Simulation summary

| compound | space group | system | functional | remark | result | lab value |
|---|---|---|---|---|---|---|
| RuCoGa2 | P4/mmm | at 6 GPa | PBE | - | volume 12.7 Å³ per atom | - |
| ordered Mg0.5Zn0.5O | Imma, #74 | - | PBEsol | doubtful: it includes the strain energy of another functional's geometry | energy relative to the R-3m order -2.554 meV/atom | - |
| ordered ZnS0.5Se0.5 | Pmn21, #31 | under biaxial strain of +0.8% in the (010) plane | PET-OMAD-S (machine-learned potential) | - | volume 20.9 Å³ per atom | - |
| ordered Hf0.25Zr0.75O2 | P-4m2, #115 | under biaxial strain of -1.6% in the (001) plane | PBEsol | - | energy relative to the unstrained cell 10.78 meV/atom; mean in-plane stress, positive in tension -9.718 GPa | - |
| LiCH3O3 | Pna21, #33 | at 2 GPa | r2SCAN+D3(BJ) | doubtful | lattice constant a 9.787 Å; lattice constant b 5.902 Å | LiCH3O3 (Pna21): a = 9.986, b = 6.488, c = 4.852 Å (single crystal, 290 K, single-crystal X-ray diffraction, on the paper's own axes) |
| FeRu | P4/mmm, #123 | +0.5% strain applied along the [100] axis | r2SCAN+rVV10 | doubtful | density of states within about 0.2 eV of the Fermi level 1.292 states/eV per atom; mean Fermi velocity 4.564 10⁵ m/s; energy relative to the unstrained cell 0.424 meV/atom; uniaxial stress, positive in tension 2.410 GPa | - |
| Mn3WP2As2 | Pm, #6 | under biaxial strain of +1.2% in the (001) plane | PET-OMat-S (machine-learned potential) | - | volume 14.2 Å³ per atom | - |
| CdInAlTe4 | - | two-dimensional (2D) nanosheet | TPSS | - | hole mass (harmonic mean over directions) 0.454 m_e | - |
| tungsten diselenide | - | two-dimensional (2D) nanosheet, in-plane ε_xx = ε_yy = +0.5% | r2SCAN+rVV10 | - | electron affinity 3.74 eV | - |
| B2 TaRu | Pm-3m, #221 | - | PBE | - | volume 16.0 Å³ per atom | volume 16.19 Å³/atom (diffraction) |
| berndtite (tin disulfide) | P-3m1, #164 | - | PBE+D3(BJ) | - | volume 22.6 Å³ per atom | - |
| InAlO3 | Cm | -3% biaxial strain in the (001) plane, other dimensions held | MACE-MPA-0 (machine-learned potential) | - | energy relative to the unstrained cell 16.11 meV/atom; mean in-plane stress, positive in tension -7.399 GPa | - |
| cubic cadmium telluride | - | -1.5% strain applied along the [111] axis | HSE06@PBE | - | computed band gap 1.22 eV | unstrained CdTe (zinc blende, F-43m): band gap 1.5 eV |
| AuCuSn2 | P-3m1, #164 | -2.4% strain applied along the [0001] axis | RPBE | - | density of states within about 0.2 eV of the Fermi level 0.310 states/eV per atom; mean Fermi velocity 11.57 10⁵ m/s | - |
| Fe7Co | Immm, #71 | under biaxial strain of -0.5% in the (001) plane | MACE-MPA-0 (machine-learned potential) | - | energy relative to the unstrained cell 0.784 meV/atom; mean in-plane stress, positive in tension -2.133 GPa | - |
| Ti6NbN7 | R-3m | -1.5% uniaxial strain along [0001] | PET-MAD-S 1.6 (machine-learned potential) | - | energy relative to the unstrained cell 1.815 meV/atom; uniaxial stress, positive in tension -4.065 GPa | - |
| ordered Ge0.75Si0.25O2 | C2/m, #12 | -1% strain applied along the [001] axis | HSE06@PBE | - | computed band gap 4.33 eV | - |
| ordered Ga1.5Al0.5O3 | Cm, #8 | -1% strain applied along the [001] axis | PBEsol | - | energy relative to the unstrained cell 0.794 meV/atom; uniaxial stress, positive in tension -2.323 GPa | - |
| Bi2Te3-type indium(III) telluride | R-3m, #166 | - | PBE+D3(BJ) | - | lattice constant a 4.286 Å; lattice constant c 28.27 Å; density 6.785 g/cm³; mean distance to the nearest neighbour 2.951 Å; shortest distance from Te to its first shell of neighbours 2.907 Å; longest distance from Te to its first shell of neighbours 3.130 Å | a = 4.27, c = 29.65 Å (tetradymite type, high-pressure phase); In2Te3 (F-43m): density 5.8 g/cm³ |
| ordered Nb0.5Ta0.5N | P-6m2, #187 | 25% unlike-species pairs, P-6m2 ordering | r²SCAN | - | volume 10.8 Å³ per atom | - |
| GeY3SbS7 | P3m1, #156 | - | HSE06 | - | computed smallest direct gap 1.751 eV | - |
| BaMn7O12 | Im-3, #204 | - | r²SCAN | - | net magnetic moment 1.35 μB per atom | - |
| magnesium oxide | P42/mnm, #136 | - | PBEsol | - | volume 12.4 Å³ per atom | MgO (Fm-3m): volume 9.35 Å³/atom (300 K, diffraction) |
| CePdSn | F-43m, #216 | - | MACE-MPA-0 (machine-learned potential) | without LO-TO splitting | highest zone-center phonon frequency 132 cm⁻¹ | - |